Calculated properties

PBEsol run on C15 MgCu2, pressurized to 5 GPa finished: a-axis lattice constant = 6.842 Å, mass per unit volume = 6.278 g/cc, average nearest-neighbour interatomic distance = 2.558 Å, minimum distance from Cu to its nearest neighbors = 2.419 Å, largest Cu–ligand distance in the first coordination shell = 2.419 Å, relative change in volume ΔV/V0 = -4.228 % [observed: MgCu2 (C15 MgCu2 type, Fd-3m) at ambient pressure: a = 7.027 Å; MgCu2 (Fd-3m) at ambient pressure: density 5.76 g/cm³ (single crystal, 298 K)]
PBE run on Cr3MnNi2B4 (space group Cmcm) finished: a-axis lattice constant = 2.988 Å, b = 9.438 Å, unit cell dimension c = 12.50 Å
PBEsol run on half-Heusler TiPtGe, +0.5% (111) biaxial strain finished: a-axis lattice constant = 5.932 Å, mass per unit volume = 10.04 g/cc, average nearest-neighbour interatomic distance = 2.561 Å, minimum distance from Pt to its nearest neighbors = 2.560 Å, largest Pt–ligand distance in the first coordination shell = 2.571 Å, relative change in the (111) interplanar spacing = -0.387 % [observed: unstrained TiPtGe (F-43m): a = 5.935 Å (powder, diffraction)]
PBEsol run on tetragonal YFe4Al8 (space group I4/mmm, #139) finished: a-axis lattice constant = 8.616 Å, unit cell dimension c = 4.972 Å, mass per unit volume = 4.753 g/cc, average nearest-neighbour interatomic distance = 2.560 Å, minimum distance from Al to its nearest neighbors = 2.500 Å, largest Al–ligand distance in the first coordination shell = 3.161 Å [observed: a = 8.756, c = 5.045 Å (single crystal, single-crystal X-ray diffraction)]
rVV10 run on orthorhombic gold dioxide (space group Cmcm, #63) finished: a-axis lattice constant = 3.082 Å, mass per unit volume = 9.235 g/cc, average nearest-neighbour interatomic distance = 2.012 Å, shortest Au nearest-neighbor distance = 2.010 Å
PBEsol run on monoclinic InGaAl2N4 (space group Cm, #8), +2% (001) biaxial strain finished: a-axis lattice constant = 12.14 Å, b = 3.287 Å, unit cell dimension c = 5.568 Å, mass per unit volume = 5.026 g/cc, average nearest-neighbour interatomic distance = 1.942 Å, minimum distance from Al to its nearest neighbors = 1.888 Å
PBE run on CdZn3Te4 (space group P3m1), +1% uniaxial strain along [0001] finished: a-axis lattice constant = 4.411 Å, unit cell dimension c = 14.76 Å, mass per unit volume = 5.469 g/cc, average nearest-neighbour interatomic distance = 2.704 Å, minimum distance from Cd to its nearest neighbors = 2.801 Å, largest Cd–ligand distance in the first coordination shell = 2.853 Å
PBEsol run on tetragonal BaFe2PAs (space group I4mm, #107) finished: a-axis lattice constant = 3.839 Å, unit cell dimension c = 12.32 Å, mass per unit volume = 6.489 g/cc, average nearest-neighbour interatomic distance = 2.431 Å